Simulation summary

At the HSEsol level, Pd₄CuNiIn₆ [I4/mmm] shows a volume per atom of 16.4 Å³ per atom. According to rVV10, C₅H₁₀N₁₀O₂ [P1̄] (remark: doubtful: the cell isn't fully relaxed) has a volume per atom of 10.1 Å³ per atom. Experiment gives it a volume of 10.41 Å³/atom (100 K, diffraction). At the PBEsol level, Ni₂PtCu₄Al₃ [P3m1] (at a pressure of 4 GPa) shows a volume per atom of 13.4 Å³ per atom. According to r2SCAN+rVV10, Nb2SnTe6 [C2/m] has a volume per atom of 29.0 Å³ per atom. According to r2SCAN, ordered Ba₀.₅Ca₀.₅Pb₂ [Pnma] ((010) biaxial strain, ε = +4.5%) has a volume per atom of 35.8 Å³ per atom. At the PBEsol level, Nb₃HfO₈ [Pmmm] ([100] axis strained uniaxially by +1%) shows a volume per atom of 11.9 Å³ per atom. According to PBEsol, Pb₂HgSnTe₄ [R3m] has a volume per atom of 31.2 Å³ per atom. At the r2SCAN level, Ti₃Ni [Pm3̄n] shows a volume per atom of 14.9 Å³ per atom.